First-principles data

Within r2SCAN, BaCo<sub>6</sub>As<sub>4</sub> (I4/mmm, no. 139) is found to have a density of states within about 0.4 eV of the Fermi energy of 0.613 states/eV per atom, a VRH shear modulus G of 65.38 GPa, an E<sub>Hill</sub> of 166.2 GPa, an elastic stiffness coefficient c<sub>11</sub> of 222.5 GPa, an elastic stiffness coefficient c<sub>12</sub> of 87.12 GPa and an elastic stiffness coefficient c<sub>13</sub> of 80.61 GPa.

Within r2SCAN, the (100) surface plane of InGa<sub>3</sub>Al<sub>2</sub>P<sub>6</sub> (C2, no. 5) (17.6 Å thick film) is found to have a calculated minimum direct band gap of 1.403 eV.

Within r2SCAN+D3(BJ), P substituting for S (site 4 of 7) in NbW3S7Te (P3m1) (1 in 21) is found to have a density of states within about 0.4 eV of the Fermi energy of 0.332 states/eV per atom.

The (010) surface plane of RbSb (P2<sub>1</sub>/c, no. 14) (17.9 Å thick film) was studied in r2SCAN, where its surface energy σ equals 0.35 J/m².

Within PBEsol, the (100) surface plane of magnesium dicarbide (P4<sub>2</sub>/mnm, no. 136) (7.8 Å thick film) is found to have a calculated E<sub>g</sub> of 2.17 eV.

SnGe<sub>6</sub>Si (I-4, no. 82) was studied in HSE06, where its calculated widest DOS gap near the Fermi level E<sub>F</sub> equals 0.687 eV and its calculated electronic gap between occupied and empty levels equals 0.687 eV.

Within PET-OMat-S (machine-learned potential), neutral arsenic on the gallium site (next to 2 P and 2 Sb) in Ga<sub>4</sub>PAsSb<sub>2</sub> (Pmm2, no. 25) (32-atom cell, chemical potentials of the pure elements) is found to have a formation enthalpy of 1.31 eV.

A phosphorus substitutional on sulfur in Y<sub>6</sub>ZnTe<sub>3</sub>S<sub>2</sub> (C2/m, no. 12) (substituted fraction x = 1/6) was studied in PBEsol, where its substitution energy equals 0.72 eV.

Sr2CuSi (R3m) was studied in r2SCAN+SOC, where its density of states within about 0.4 eV of the Fermi energy equals 0.594 states/eV per atom.

Within PBEsol, the (10-10) surface plane of Y<sub>3</sub>MnAl<sub>3</sub>Si<sub>2</sub> (P-62m, no. 189) (11.8 Å thick film) (remark: not the ground state) is found to have an E<sub>vac</sub> − E<sub>F</sub> of 3.11 eV.

Within PBEsol, the (010) surface plane of Ag<sub>3</sub>InSn<sub>2</sub> (Cmcm, no. 63) (4.3 Å thick film) is found to have an E<sub>vac</sub> − E<sub>F</sub> of 4.22 eV.

Sb substituting for P (site 1 of 2) in NaYP2O7 (P21) (1 in 8) was studied in HSE06, where its calculated widest DOS gap near the Fermi level E<sub>F</sub> equals 5.610 eV and its calculated electronic gap between occupied and empty levels equals 5.610 eV.

GeAs<sub>2</sub>Te<sub>4</sub> (R-3m, no. 166) was studied in r2SCAN+rVV10, where its calculated widest DOS gap near the Fermi level E<sub>F</sub> equals 0.258 eV and its calculated electronic gap between occupied and empty levels equals 0.258 eV.

An ultrathin sheet of bismuth telluride chloride (P6<sub>3</sub>mc, no. 186) (1L) was studied in LDA (remark: doubtful), where its electron affinity (EA) equals 4.29 eV.

Al<sub>4</sub>PAsSb<sub>2</sub> (Amm2, no. 38) was studied in r2SCAN+rVV10, where its directionally averaged hole effective mass (harmonic mean) equals 0.239 m_0.

The (010) surface of AgHgSI (P212121) (11.3 Å film) was studied in TASK, where its calculated E<sub>g</sub> equals 2.66 eV.

BaMg2SbBi (Cm) was studied in GAM, where its volume per atom equals 35.7 Å³/atom.

Within r2SCAN, a platinum substitutional on cobalt in VIrCo (P6<sub>3</sub>/mmc, no. 194) (substituted fraction x = 1/12) is found to have a density of states within about 0.4 eV of the Fermi energy of 0.712 states/eV per atom.

Within r2SCAN+D3(BJ)-ATM, a tantalum substitutional on germanium in cadmium germanium diphosphide chalcopyrite (substituted fraction x = 1/8) (remark: doubtful: it includes the strain energy of another functional's geometry) is found to have a substitution energy of 0.33 eV.

The (110) surface of Ti2MoAu (P4/mmm) (11.3 Å film) was studied in PBEsol, where its density of states within about 0.2 eV of the Fermi energy equals 0.929 states/eV per atom.

Within r2SCAN, the (11-20) surface plane of CsRbO (R3m, no. 160) (4.1 Å thick film) is found to have an ionization potential (IP) of 1.84 eV.

The (100) surface of WRhPtNi (I-4m2) (3.8 Å film) was studied in rev-vdW-DF2, where its E<sub>vac</sub> − E<sub>F</sub> equals 5.41 eV.

Within LAK, an ultrathin sheet of SbTeCl (remark: doubtful) is found to have an electron affinity (EA) of 3.66 eV.

Within HSE06, a silicon substitutional on bismuth in Sr<sub>4</sub>BiP<sub>2</sub> (I-42d, no. 122) (substituted fraction x = 1/4) is found to have a density of states within about 0.4 eV of the Fermi energy of 0.595 states/eV per atom.

Within optPBE-vdW, FeRhCoGa (F-43m) (remark: doubtful: it includes the strain energy of another functional's geometry) is found to have a formation energy of -0.27 eV atom⁻¹.

The (110) surface plane of Al<sub>2</sub>GeTe (I-42d, no. 122) (6.3 Å thick film) was studied in HSE06, where its ionization potential (IP) equals 5.23 eV.

CrIr5 (P-62m) was studied in PBEsol+DMFT, where its maximum long-time d-shell magnetic moment in the paramagnetic phase equals 0.285 μB, its largest instantaneous d-shell magnetic moment equals 2.062 μB and its mass enhancement m*/m equals 1.089.

Within r2SCAN, the (001) surface plane of rocksalt potassium bromide (Fm-3m, no. 225) (9.8 Å thick film) is found to have an electron affinity (EA) of 1.12 eV. Experimentally, KBr (Fm-3m) has an electron affinity of 0.9 eV (published photoelectric threshold minus luminescence-excitation gap).

Within r2SCAN, Fe<sub>3</sub>Pd<sub>5</sub> (P4/mmm, no. 123) is found to have a calculated E<sub>g</sub> of 0.00 eV.

A neutral aluminum vacancy in BaAgAlH<sub>6</sub> (F-43m, no. 216) (36-atom cell, chemical potentials of the pure elements) was studied in vdW-DF (remark: doubtful: it includes the strain energy of another functional's geometry), where its formation enthalpy equals 3.23 eV.

Ti<sub>4</sub>C<sub>2</sub>SbP (P-6m2, no. 187) was studied in vdW-DF3-opt1, where its density of states within about 0.4 eV of the Fermi energy equals 0.513 states/eV per atom.

Within r2SCAN+SOC, a neutral Zn vacancy in Ir2Zn2B (P4/mbm) (40-atom cell, from the pure elements) is found to have a formation enthalpy of 1.11 eV.